scheelite-type LuVO4, +1.6% biaxial strain in the (001) plane, other dimensions held; DD-RSH-CAM; calculated energy band gap: 5.52 eV; vs measured: unstrained LuVO4 (I41/amd): band gap 3.87 eV (luminescence excitation spectra)
Hf3 Mg1 N4 (Pm-3m); TM; cell volume per atom: 11.2 A^3/atom
Ag1 Li3 Lu4 Se8 (P-3m1); r²SCAN; electron effective mass: 0.51 m0
Pt2 Sn3 Te10 (P-3m1); HSE06+D3(BJ); DOS near EF (about ±0.4 eV): 0.259 states/eV per atom
CuInSn6 (R-3); HSE; calculated energy band gap: 0.00 eV
CdZnPbSe4 (I-4); PET-OMat-S (machine-learned potential); lowest q = 0 optical phonon frequency ν_opt (minus sign if imaginary): 53.07 cm^-1
cubic GeTe (Fm-3m), at 2 GPa; r2SCAN+rVV10; unit-cell parameter a: 5.873 angstrom; crystal density: 6.565 g cm⁻³; average nearest-neighbor distance: 2.937 angstrom; vs measured: GeTe (halite, Fm-3m) at ambient pressure: density 6.14 g/cm³; GeTe (rock salt, Fm-3m) at ambient pressure: a = 5.996 Å
Bi2 Pb1 Se2 Te2 (P2/m); HSE; calculated Eg^dir: 0.855 eV